Simulation summary

[r2SCAN+rVV10 with HSE06 band edges] orthorhombic BaTiO3(100) with an Al4C3(0001) overlayer: valence band offset ΔEv (positive if lower in BaTiO3) = 2.47 eV, conduction band offset ΔEc (positive if lower in BaTiO3) = 1.09 eV
[r2SCAN+rVV10] Ta2Se contact to 1L-WSi2N4: work of adhesion W_adh for rigid separation = 0.347 J/m^2, monolayer–substrate separation = 3.277 Å, contact work function = 3.818 eV, ΔE_vac on adding the sheet = -0.079 eV
[HSE06 + SOC] interface of Ge0.40625Si0.59375 with Ge0.75Si0.25 (substrate: Si(001)): conduction band offset ΔEc (positive if lower in Ge0.40625Si0.59375) = 0.137 eV, valence band offset ΔEv (positive if lower in Ge0.75Si0.25) = -0.360 eV, computed energy gap of Ge0.40625Si0.59375 = 0.831 eV, computed energy gap of Ge0.75Si0.25 = 0.608 eV
[r2SCAN+rVV10] zinc germanium dinitride (ZnGeN2) (Pna21): computed spin-orbit-corrected bandgap Eg = 2.29 eV; vs experiment: ZnGeN2 (beta-NaFeO2-type orthorhombic, Pna21): band gap = 3.4 eV (powder, UV-vis diffuse reflectance)